Computed values

compound; symmetry; system; functional; result; measured
Co4 Cr1 Si2; Pnma, #62; -; DFT (PBE); "lattice constant a 4.884 Å; lattice constant b 3.739 Å; lattice constant c 16.74 Å"; -
Li2 O3 Si1; Cmc21, #36; -2.4% biaxial strain parallel to (100); DFT-LDA; "longest distance from Li to its first shell of neighbours 2.055 Å; strain normal to the (100) plane 1.809 %"; -
Li3 N1; P6/mmm, #191; +1% strain along [0001], no Poisson relaxation; BLYP; theoretical band gap 1.29 eV; unstrained Li3 N1 (hexagonal alpha-Li3 N1, P6/mmm): band gap = 2.18 eV (single crystal, optical measurement)
C5 Ge1 Si4; R3m, #160; in the SnSi4C5 lattice; DFT (PBE); theoretical smallest direct gap 3.325 eV; -
TaWS2Te2; Cm; +3% uniaxial strain along [010], other dimensions held; optB88-vdW; density of states within about 0.2 eV of the Fermi level 0.597 states/eV per atom; -
monoclinic InSe; C2/m, #12; -; PBE+D3(BJ); mean electron mass 0.20 m_e; InSe (phase not stated): electron mass = 0.143 m_e
S1 Se5 Sn2 Ti1; P3m1, #156; uniaxial [11-20] strain of +1.5%; PET-OMat-S+D3(BJ) (machine-learned potential); volume 23.8 Å³/atom; -
zinc-blende BP; F-43m, #216; -; r2SCAN meta-GGA; volume 11.7 Å³/atom; volume = 11.68 Å³/atom (diffraction)
Ag2CuSn; P3m1; at 5 GPa; WC; density of states within about 0.2 eV of the Fermi level 0.337 states/eV per atom; -
Al4 As2 P1 Sb1; Pm, #6; -; GW (G0W0 from PBEsol); theoretical band gap 1.56 eV; -
Cr1 Mo5 N6; C2/m, #12; -3% biaxial strain parallel to (001); DFT (PBEsol); "lattice constant a 14.16 Å; lattice constant b 2.727 Å; lattice constant c 5.660 Å; density 9.356 g/cm³; mean distance to the nearest neighbour 2.084 Å; shortest distance from Mo to its first shell of neighbours 2.080 Å"; -
Al1 Ga1 N2; P3m1, #156; -; LDA (VWN); mean electron mass 0.23 m_e; -
B2 Co1 Ni1; P21/m, #11; -; MACE-MPA-0 (machine-learned potential); energy of formation -0.30 eV/atom; -
GeSiO4; C2/m; at 6 GPa; DFT (PBEsol); volume 8.4 Å³/atom; -
Ca1 Cl5 Cr1; C2/c, #15; -; DFT (PBEsol); "density 2.663 g/cm³; mean distance to the nearest neighbour 2.366 Å; lattice constant a 10.61 Å; lattice constant b 7.615 Å; lattice constant c 9.044 Å; β of the conventional cell 113.2 °"; -
C4 Nb3 Ta3 Ti2; P3m1, #156; -1.5% strain along [0001], no Poisson relaxation; PET-OMat-S (machine-learned potential); "energy relative to the unstrained cell 3.835 meV/atom; uniaxial stress, positive in tension -6.025 GPa"; -